Computed values

When Sc2SiO5 (monoclinic C2/c) is measured, the refractive index is 1.82 (single crystal, least principal value). With PBEsol, we obtain for Sc₂SiO₅ (space group Pnma) an energy at which optical absorption first reaches 10 per micrometre of 4.773 eV, a R(589 nm) of 11.04 %, a refractive index n (λ = 589 nm) of 1.996, an Im(ñ) at 589 nm of 0.000, a refractive index n (λ = 193 nm) of 2.305 and an Im(ñ) at 193 nm of 1.048.

Calculations on Cd₂HgS₂Te (space group Cm) with WC yield an enthalpy of formation of -0.5 eV atom⁻¹.

Calculations on InSbCl₆ (space group C2/m) with PBEsol yield a calculated direct band gap of 1.903 eV.

Calculations on BiSF (space group Pnma) with LDA (remark: doubtful: it includes the strain energy of another functional's geometry) yield an enthalpy of formation of -1.4 eV atom⁻¹.

Experimentally, unstrained PdF3 (R-3c) has a volume of 12.78 Å³/atom (diffraction). Calculations on PdF₃ (space group R3̄c) (under biaxial strain of +2.4% in the (101̄0) plane) with PBEsol yield an average volume per atom of 13 Å^3/atom.

Calculations on ZrMoS₄ (space group C2/m) with r²SCAN+D3(BJ) yield a ⟨d⟩ from the Mo site to its 6 NNs of 2.446 Å.

With r2SCAN, we obtain for HfTa₂VO₈ (space group C222) (under an applied pressure of 9 GPa) an electronic DOS in a window of about ±0.4 eV centered on the Fermi energy of 0.254 states/eV per atom, a spin polarization near the Fermi level of 80.28 % and a maximum site-projected spin moment of 2.324 μB.

Calculations on Ga₂SeTe₂ (space group Imm2) (+1.5% [100] uniaxial strain) with TASK (remark: doubtful) yield a harmonic average of the effective mass of holes over crystal directions of 0.559 m0.

Calculations on CrCo₂ (space group Cmcm) (under biaxial strain of -1% in the (001) plane) with MEAM (force field) yield an average volume per atom of 11 Å^3/atom.

With mBEEF, we obtain for Co₅Hg (space group Cmmm) (remark: doubtful: it includes the strain energy of another functional's geometry) an enthalpy of formation of 0.1 eV atom⁻¹.

Calculations on Zn₃Bi₂ (space group P3̄m1) with MACE-MPA-0 (machine-learned potential) yield a Voigt–Reuss–Hill shear modulus of 11.85 GPa, an aggregate Young's modulus Y (VRH) of 32.59 GPa, an elastic stiffness c11 of 53.10 GPa, an elastic stiffness c12 of 35.32 GPa, an elastic stiffness c13 of 36.57 GPa and an elastic stiffness c33 of 72.68 GPa.

With r2SCAN, we obtain for YCoAlGa (space group Cmc2₁) a mass density of 5.843 g/cc, a mean nearest-neighbour (NN) spacing of 2.529 Å, a lattice parameter a of 3.985 Å, a unit cell dimension b of 10.12 Å, a cell parameter along the c axis of 6.892 Å and a ⟨d⟩ from the Co site to its 9 NNs of 2.619 Å.

With HSE06, we obtain for Mn2Co3Au3 (space group Pmmm) (remark: doubtful: it relaxed to a cell whose proportions differ from the given one's by over 8%) a net spin moment of 1.8 Bohr magnetons per atom.

With GFN1-xTB (tight binding), we obtain for Ir₇Sn (space group Fm3̄m) an average volume per atom of 15 Å^3/atom.

With PBEsol, we obtain for CdSbAs (space group P3m1) a compression modulus of 55 GPa.

With HSE06, we obtain for InAl₅As₅Sb (space group Cm) an average volume per atom of 25 Å^3/atom.

With PBEsol, we obtain for LiClF₆ (space group R3̄) an energy at which optical absorption first reaches 10 per micrometre of 3.135 eV, a R(589 nm) of 12.30 %, a refractive index n (λ = 589 nm) of 2.080, an Im(ñ) at 589 nm of 0.000, a refractive index n (λ = 193 nm) of 3.122 and an Im(ñ) at 193 nm of 1.115.

With PET-OMat-S (machine-learned potential), we obtain for HfMnC (space group P6̄2m) an average volume per atom of 11 Å^3/atom.

With PBEsol, we obtain for Zr₂FeIr (space group P4/mmm) (remark: doubtful) an average volume per atom of 17 Å^3/atom.

With r2SCAN, we obtain for Ge₆Se₅Te (space group C2/m) (under an applied pressure of 2 GPa) a lattice parameter a of 17.37 Å, a unit cell dimension b of 3.957 Å, a cell parameter along the c axis of 8.088 Å, a mass density of 5.870 g/cc and a mean nearest-neighbour (NN) spacing of 2.688 Å.

With AM05, we obtain for cubic double perovskite Sr₂AlNbO₆ (under biaxial strain of +1.5% in the (001) plane) an effective mass of electrons of 0.88 m0.

Calculations on Pb₂GeO₄ (space group Pnma) with SevenNet-0 (machine-learned potential) yield an enthalpy of formation of -1.4 eV atom⁻¹.

Calculations on Ta₃Co₄Ge₂Si₂ (space group Immm) with r²SCAN+rVV10 yield an average volume per atom of 13 Å^3/atom.

Calculations on TiVSn₂S₈ (space group P2/m) ((001) biaxial strain, ε_∥ = +2%, ε_⊥ = 0) with PBEsol+DMFT yield a calculated bandgap of 0.0 eV.

With SevenNet-l3i5+D3(BJ) (machine-learned potential), we obtain for Hf2TeSH2Br2 (space group Pm) (remark: without LO-TO splitting) a highest-frequency Γ mode without LO–TO splitting of 1496 cm-1.

With r2SCAN, we obtain for Sr₂Au₃AlGe₄ (space group P4̄m2) (-0.8% [001] uniaxial strain) a lattice parameter a of 4.378 Å, a cell parameter along the c axis of 11.05 Å, a mass density of 8.498 g/cc, a mean nearest-neighbour (NN) spacing of 2.743 Å, a shortest Al–X distance (X in the first shell) of 2.656 Å and a longest Al–X distance (X = first-shell neighbor) of 2.656 Å.

Calculations on C₆H₈N₁₀O₁₀ (space group P1̄) (under biaxial strain of +1% in the (001) plane) with r²SCAN+D3(BJ) (remark: doubtful) yield a harmonic average of the effective mass of holes over crystal directions of 2.739 m0.

With PET-OMat-S (machine-learned potential), we obtain for W₂Co₃PtNi₂ (space group Pmm2) (+1.5% [001] uniaxial strain) an energy relative to the unstrained structure of 1.997 meV/atom and an axial stress under uniaxial loading (tensile positive) of 3.235 GPa.

Calculations on MnAgCuAl (space group F-43m) with MACE-MPA-0 (machine-learned potential) yield a lowest zone-centre optic mode frequency (negative when imaginary) of 110.9 cm-1.

With SevenNet-l3i5 (machine-learned potential), we obtain for CaLaAg (space group I4mm) a compression modulus of 31 GPa.

With r²SCAN+rVV10, we obtain for ScBi₂Se₄ (space group R3̄m) an enthalpy of formation of -0.8 eV atom⁻¹.

With PET-MAD-S 1.6+D3(BJ) (machine-learned potential), we obtain for C₂N₂Te₄ (space group P2₁/c) (remark: without LO-TO splitting) a highest-frequency Γ mode without LO–TO splitting of 2167 cm-1.